With LDA, we obtain for ZrCl<sub>4</sub> (space group P2/c) a theoretical band gap of 3.4 eV.

Calculations on the (11-20) surface of BaTlAs (space group P3m1) (4.6 Å film) with r²SCAN yield a theoretical band gap of 0.0 eV.

Measurements on bulk Sr2V2O7 (P-1) find a band gap of 2.97 eV (powder, UV-visible absorption edge). Calculations on the (110) face of Sr<sub>2</sub>V<sub>2</sub>O<sub>7</sub> (space group C2/m) (17.6 Å film) with LDA+U yield a theoretical band gap of 3.4 eV.

Calculations on Na<sub>2</sub>BeGeCl<sub>6</sub> (space group R3) with evGW@r2SCAN yield a theoretical band gap of 7.2 eV.

With r²SCAN, we obtain for the (100) surface of Al2MnWO8 (space group Cmmm) (9.3 Å film) a theoretical band gap of 0.0 eV.

With HSE06, we obtain for the (010) face of Ta<sub>2</sub>NbAsP<sub>2</sub> (space group Amm2) (19.9 Å film) a theoretical band gap of 0.0 eV.

With r2SCAN+rVV10, we obtain for the (001) face of CrIr<sub>4</sub> (space group I4/m) (7.5 Å film) a theoretical band gap of 0.0 eV.

Calculations on a film, in (100) orientation, of Mg<sub>3</sub>Si<sub>2</sub> (about 8 Å thick, with Li for the outermost Mg) with HSE06 yield a theoretical band gap of 0.0 eV.

With HISS, we obtain for the (001) face of Ti<sub>3</sub>Zn<sub>2</sub>N (space group P4<sub>1</sub>32) (5.1 Å film) a theoretical band gap of 0.0 eV.

With GW (G0W0@r2SCAN), we obtain for K<sub>2</sub>SnBr<sub>4</sub> (space group C2/m) a theoretical band gap of 4.0 eV.

As measured, bulk NbS3 (P-1) has a band gap of 1.0 eV (photoconduction edge). With rev-vdW-DF2, we obtain for a two-dimensional structure of triclinic NbS<sub>3</sub> (1 layer) a theoretical band gap of 0.3 eV.

With r²SCAN, we obtain for a (110) film of Ti3V (about 11 Å thick, with Ta for the outermost Ti) a theoretical band gap of 0.0 eV.